Computed values

Crystal	Space group	System	experiment	Theory	Remark	Result
Ga2NP	Pmc21	(110) surface, 6.1 Å film	-	DFT-r2SCAN	-	specific surface energy 0.76 J m-2
TiCo5	Cmmm	-	-	DFT-PBEsol	-	speed of sound (longitudinal, polycrystalline) 6.459 km/s; aggregate shear-wave velocity VS 3.478 km/s; elastic-constant Debye temperature TD 520.9 K
Pt7In	Fm-3m	-	-	DFT-r2SCAN	-	electronic density of states near the Fermi level (within about 0.4 eV) 0.974 states/eV per atom
Ga6P3As2Sb	Pmm2	neutral Ga vacancy (site 3 of 6), 24-atom cell	-	DFT-r2SCAN	-	average outward relaxation of the first-neighbor shell around the defect -0.034 Å; maximum displacement of a host atom from its unrelaxed position 0.180 Å
CuZnHgBSe4	C2	-	-	DFT-HSE06	doubtful: it includes the strain energy of another functional's geometry	formation energy referenced to the I-4 phases of CuHg2BSe4 and CuZn2BSe4 -12.45 meV per atom
ScAu3	Pmmn	(1 0 0) surface plane, t_film = 7.2 Å	-	WC	-	workfunction 4.26 eV
2H-gold	-	-	a = 2.9, c = 4.88 Å (diffraction); Au (fc cubic, Fm-3m): density 19.3 g/cm³ (293 K)	DFT-r2SCAN	-	lattice parameter a 2.899 Å; unit-cell edge length c 4.848 Å; crystal density 18.54 g/cm3; mean nearest-neighbour (NN) spacing 2.899 Å; shortest interatomic contact 2.899 Å
HfZr2NbN4	P4/mmm	-	-	DFT-PBEsol	-	electronic density of states near the Fermi level (within about 0.2 eV) 0.317 states/eV per atom; shear modulus (VRH average) 162.3 GPa; E_VRH 409.0 GPa; single-crystal elastic constant C11 502.4 GPa; single-crystal elastic constant C12 233.7 GPa; single-crystal elastic constant C13 120.3 GPa
Nb2S	C2/m	(1 0 0) surface plane, t_film = 13.6 Å	-	DFT-r2SCAN	-	workfunction 3.96 eV
ScGeO	-	(100)-oriented film, ~7 Å thick, indexed on the ordered crystal's axes	-	DFT-r2SCAN	-	workfunction 3.92 eV
MoMnFeAl	F-43m	(1 1 0) surface plane, t_film = 6.1 Å	-	DFT-PBEsol	-	electronic density of states near the Fermi level (within about 0.2 eV) 0.930 states/eV per atom; near-EF spin polarization -14.34 %; largest atomic spin magnetic moment 2.579 Bohr magnetons
TlCrO2Cl2	Pmm2	-	-	LDA+U	-	net spin moment 0.50 Bohr magnetons per atom
GaMoO4F	P4/nmm	-	-	DFT-PBEsol	-	ΔEf -2.08 eV/atom
SnZrBr6	C2/m	2D sheet, 2-layer-thick film	-	rVV10	-	computed minimum vertical band gap 1.907 eV
MnBiSe2I	C2/m	Si-for-Bi substitution, 25% Si doping	-	DFT-PBEsol	not the ground state	total magnetization of the cell 19 Bohr magnetons; largest atomic spin magnetic moment 4.265 Bohr magnetons
Nb3Mo2CrC2N4	Cm	-	-	PET-OMat-S (machine-learned potential)	-	V/N 10.6 A^3/atom